| Compound | Symmetry | System | Functional | Remark | Result | experiment |
|---|---|---|---|---|---|---|
| Au2TiF6 | P-31m | on the lattice of Ag2TiF6 | MS2 | - | calculated direct band gap 0.808 eV | - |
| IrAsTe | P213 | - | M11 | - | calculated direct band gap 6.323 eV | - |
| strontium dioxide | #15 | - | DD-RSH-CAM | - | calculated direct band gap 7.795 eV | - |
| ZrSi5C6 | #146 | - | HSE | - | calculated direct band gap 2.803 eV | - |
| ScAlF6 | #225 | - | DD-RSH-CAM | - | calculated direct band gap 14.76 eV | - |
| BeZn2Se3 | #156 | external pressure of 1 GPa | HISS | - | calculated direct band gap 3.572 eV | - |
| wurtz-stannite AgCd2GaS4 | - | - | HSE | - | calculated direct band gap 2.220 eV | optical gap 2.15 eV (orthorhombic, 300 K) |
| K3NaS2 | P-4m2 | - | r²SCAN | - | calculated direct band gap 2.799 eV | - |
| Cu2CdSiSeTe3 | #8 | -1% strain applied along the [100] axis | HSE | - | calculated direct band gap 1.282 eV; strain energy 0.542 meV atom⁻¹; axial stress under uniaxial loading (tensile positive) -0.647 GPa | - |
| calcium titanate-type magnesium aluminum oxide | - | +2.25% strain applied along the [100] axis | OFR2 | - | calculated direct band gap 5.280 eV | - |
| La4Sb2S3 | #164 | - | DSH+SOC | - | calculated direct band gap 1.353 eV | - |
| Cd8SeTe7 | #111 | - | GW (G0W0 from r2SCAN) | - | calculated direct band gap 1.600 eV | - |
| Sc4TiO8 | #12 | +1.5% (010) biaxial strain | HSE | - | calculated direct band gap 4.639 eV; strain energy 4.639 meV atom⁻¹; mean in-plane stress σ_∥ (positive = tensile) 3.990 GPa | - |
| Rb2YScS4 | P-3m1 | - | HSE03 | - | calculated direct band gap 3.484 eV | - |
| chalcopyrite lithium indium sulfide | - | - | GW (G0W0 from r2SCAN) | - | calculated direct band gap 3.805 eV | LiInS2 (orthorhombic, Pna21): band gap 3.57 eV (direct) |
| B20 RuGe | P213 | - | HSE | doubtful | calculated direct band gap 0.671 eV | band gap 0.15 eV (B20 cubic, ceramic, electrical resistivity) |